Computed values

r²SCAN gives calcite-type ZnCO₃ (remark: without LO-TO splitting) a highest optical phonon frequency at Γ of 1417 cm^-1. In experiments on it, the highest zone-centre phonon is 1408 cm⁻¹ (powder, Raman).

PBEsol predicts that ZrSi₂O₆ (space group C2, #5) (remark: without LO-TO splitting) has a highest optical phonon frequency at Γ of 1065 cm^-1.

revPBE predicts that SiIn (space group Fm-3m, #225) (remark: without LO-TO splitting) has a highest optical phonon frequency at Γ of 191 cm^-1.

SevenNet-0 (machine-learned potential) predicts that Nb₂TaK₃O₉ (space group P4/mmm, #123) (remark: without LO-TO splitting) has a highest optical phonon frequency at Γ of 779 cm^-1.

SevenNet-l3i5 (machine-learned potential) predicts that Ag₂ClF (space group P4/mmm, #123) (remark: without LO-TO splitting) has a highest optical phonon frequency at Γ of 212 cm^-1.

PBEsol predicts that Hg2STe (space group P3m1) (remark: without LO-TO splitting) has a highest optical phonon frequency at Γ of 237 cm^-1.

PET-OMat-S (machine-learned potential) gives 3R-CaSi₂ (space group R-3m, #166) (biaxially strained by +1.2% in the (0001) plane) (remark: without LO-TO splitting) a highest optical phonon frequency at Γ of 391 cm^-1. When unstrained CaSi2 (layered Zintl phase, R-3m) is measured, the highest zone-centre phonon is 415 cm⁻¹ (powder, Raman spectroscopy).

PET-OMat-S (machine-learned potential) predicts that Ga₆AgAu (space group R-3m, #166) (remark: without LO-TO splitting) has a highest optical phonon frequency at Γ of 161 cm^-1.

r²SCAN gives AgSbS₂ (space group R3m, #160) (remark: without LO-TO splitting) a highest optical phonon frequency at Γ of 318 cm^-1.

MACE-MPA-0 (machine-learned potential) predicts that 3C-SiC (+1.2% [001] uniaxial strain) (remark: without LO-TO splitting) has a highest optical phonon frequency at Γ of 741 cm^-1. Experiment gives unstrained SiC (3C (zinc blende), F-43m) a highest zone-centre phonon of 797.5 cm⁻¹ (292 K, FTIR reflectance).

PBEsol predicts that hcp Sc (biaxially strained by +0.75% in the (10-10) plane) (remark: without LO-TO splitting) has a highest optical phonon frequency at Γ of 228 cm^-1. As measured, unstrained Sc (P63/mmc) has a highest zone-centre phonon of 230.5 cm⁻¹ (inelastic neutron scattering).

MACE-MPA-0 (machine-learned potential) gives B1 YbTe (using the EuTe cell parameters) (remark: without LO-TO splitting) a highest optical phonon frequency at Γ of 83 cm^-1. In the lab, unstrained YbTe (Fm-3m) shows a zone-centre TO phonon of 98 cm⁻¹ (IR).

r²SCAN+D3(BJ) gives ZnSe (space group P4/nmm, #129) (+3% biaxial strain in (001), no Poisson relaxation) (remark: without LO-TO splitting) a highest optical phonon frequency at Γ of 232 cm^-1. In experiments on unstrained ZnSe (zinc blende, F-43m), the highest zone-centre phonon is 205 cm⁻¹ (powder, 300 K, Raman scattering).

MACE-MPA-0 (machine-learned potential) gives AgMo (space group Cmmm, #65) (biaxially strained by +1% in the (100) plane) (remark: without LO-TO splitting) a highest optical phonon frequency at Γ of 168 cm^-1.

MACE-MPA-0 (machine-learned potential) gives GeZrO₄ (space group P-4m2, #115) (remark: without LO-TO splitting) a highest optical phonon frequency at Γ of 670 cm^-1. In experiments on GeZrO4 (I41/a), the highest zone-centre phonon is 802 cm⁻¹ (powder, Raman spectroscopy).

SevenNet-l3i5 (machine-learned potential) gives AlGaIn₂P₄ (space group P-4m2, #115) (remark: without LO-TO splitting) a highest optical phonon frequency at Γ of 402 cm^-1.

GFN1-xTB (tight binding) predicts that IrCo3Si4 (space group R3) (remark: without LO-TO splitting) has a highest optical phonon frequency at Γ of 388 cm^-1.

PBEsol gives Zn₂HfBa (space group P4/mmm, #123) (remark: without LO-TO splitting) a highest optical phonon frequency at Γ of 152 cm^-1.

r²SCAN predicts that a 2D slab of ZrS₂ (both in-plane lattice constants changed by -1.5%) (remark: without LO-TO splitting) has a highest optical phonon frequency at Γ of 360 cm^-1.

PBE predicts that hexagonal diamond Si (space group P6₃/mmc, #194) (biaxially strained by -0.5% in the (10-10) plane) (remark: without LO-TO splitting) has a highest optical phonon frequency at Γ of 503 cm^-1. When unstrained Si (4-layer polytype, P63/mmc) is measured, the highest zone-centre phonon is 516 cm⁻¹ (powder, Raman at room temperature).

SevenNet-l3i5 (machine-learned potential) predicts that ordered Sn₀.₇Si₀.₃ (space group R3m, #160) (remark: without LO-TO splitting) has a highest optical phonon frequency at Γ of 405 cm^-1.

PET-OMAD-S (machine-learned potential) predicts that HgCd₂Te₃ (space group I-4m2, #119) (-2.4% biaxial strain in (001), no Poisson relaxation) (remark: without LO-TO splitting) has a highest optical phonon frequency at Γ of 160 cm^-1.

EAM (force field) predicts that NiAl₂ (space group P-3m1, #164) (remark: doubtful: it relaxed to a cell whose proportions differ from the given one's by over 8%; without LO-TO splitting) has a highest optical phonon frequency at Γ of 274 cm^-1.

PBEsol predicts that delafossite CuInO2 (space group R-3m) (+1.6% biaxial strain in the (11-20) plane, other dimensions held) (remark: without LO-TO splitting) has a highest optical phonon frequency at Γ of 617 cm^-1. In the lab, unstrained CuInO2 (3-layer polytype, R-3m) shows a highest zone-centre phonon of 678 cm⁻¹ (powder, Raman).

GFN1-xTB (tight binding) gives BiTe (space group Fm-3m, #225) (biaxially strained by +1% in the (110) plane) (remark: without LO-TO splitting) a highest optical phonon frequency at Γ of 159 cm^-1. In experiments on BiTe (P-3m1), the highest zone-centre phonon is 128 cm⁻¹ (film, Raman at room temperature).

PET-MAD-S 1.6+D3(BJ) (machine-learned potential) gives MoSnS₄ (space group P-6m2, #187) (biaxially strained by +1.5% in the (0001) plane) (remark: without LO-TO splitting) a highest optical phonon frequency at Γ of 404 cm^-1.

EAM (force field) predicts that CoNiCu (space group Imm2) (remark: without LO-TO splitting) has a highest optical phonon frequency at Γ of 266 cm^-1.

PBEsol gives ordered Si₀.₅Ge₀.₂₅Sn₀.₂₅ (space group P-4m2, #115) (biaxially strained by +1% in the (110) plane) (remark: without LO-TO splitting) a highest optical phonon frequency at Γ of 373 cm^-1.

PET-OMat-S (machine-learned potential) predicts that HfSiCN (space group R3m, #160) (remark: without LO-TO splitting) has a highest optical phonon frequency at Γ of 681 cm^-1.

MACE-MPA-0+D3(BJ) (machine-learned potential) predicts that SrAl2ZrO6 (space group P4/mmm) (remark: without LO-TO splitting) has a highest optical phonon frequency at Γ of 844 cm^-1.

PET-OMat-S (machine-learned potential) predicts that RuCuAl2 (space group P4/mmm) (remark: without LO-TO splitting) has a highest optical phonon frequency at Γ of 412 cm^-1.

PBEsol predicts that zinc-blende GaSb (space group F-43m, #216) (biaxially strained by +2% in the (001) plane) (remark: without LO-TO splitting) has a highest optical phonon frequency at Γ of 217 cm^-1. Experimentally, unstrained GaSb (zinc blende, F-43m) has a highest zone-centre phonon of 225.6 cm⁻¹ (Raman scattering).